HfCuSi₂ (space group #129); PBEsol; heat of formation: -0.55 eV per atom
CaSmFeO₄ (space group #39); r2SCAN+U; heat of formation: -2.92 eV per atom
Fe2CoGa (space group F-43m); OFR2; heat of formation: -0.15 eV per atom
ordered Sn₀.₅Si₀.₅F₃ (space group #166); r2SCAN+rVV10; heat of formation: -3.07 eV per atom
MoTe₂ (space group #12); r2SCAN+D4; heat of formation: -0.29 eV per atom; vs experiment: MoTe2 (P21/m): formation enthalpy -84 kJ/mol (powder, 298.15 K, quoted from O'Hare and Hope)
AgIn₃ (space group #221); PBEsol; heat of formation: 0.05 eV per atom
BS (space group #12); rev-vdW-DF2; heat of formation: -0.46 eV per atom
Mg₂Cu₂Be₁₅ (space group #166); r2SCAN; heat of formation: 0.01 eV per atom
Li₂Ca₂Cu₃Zn₁₂ (space group #166); r2SCAN; heat of formation: -0.25 eV per atom
Sc₂Si₂O₇ (space group #14); r2SCAN+rVV10; heat of formation: -3.49 eV per atom
LiTaFe2Si2 (space group P-3m1); r2SCAN; heat of formation: -0.23 eV per atom
K₂GdScS₄ (space group #10); r2SCAN; heat of formation: -2.08 eV per atom
CdBe₃Te₄ (space group #121); HSE06; heat of formation: -0.48 eV per atom
LiCu₂Zn₂Al₇ (space group #123); r2SCAN; heat of formation: -0.08 eV per atom
CaAlBS4 (space group Ama2); r2SCAN; heat of formation: -1.32 eV per atom
Mg₄B₆O₁₃ (space group #217); r2SCAN; heat of formation: -2.77 eV per atom
CeTa₃S₆ (space group #182); r2SCAN; heat of formation: -1.58 eV per atom
HfWTe2 (space group P21/m); vdW-DF3-opt2; heat of formation: -0.08 eV per atom
ZrTi₃N₃ (space group #12); r2SCAN; heat of formation: -1.72 eV per atom
Tl₂Sb₂O(PO₄)₂ (space group #2); r2SCAN; heat of formation: -1.81 eV per atom
Li₃CrO₄ (space group #13); r2SCAN+U; heat of formation: -2.10 eV per atom
AlSiCN (space group P3m1); r2SCAN; heat of formation: -0.93 eV per atom
CsAgCuTaTe₄ (space group #40); r2SCAN; heat of formation: -0.58 eV per atom
RbXeF5 (space group Pnma); r2SCAN+rVV10; heat of formation: -1.49 eV per atom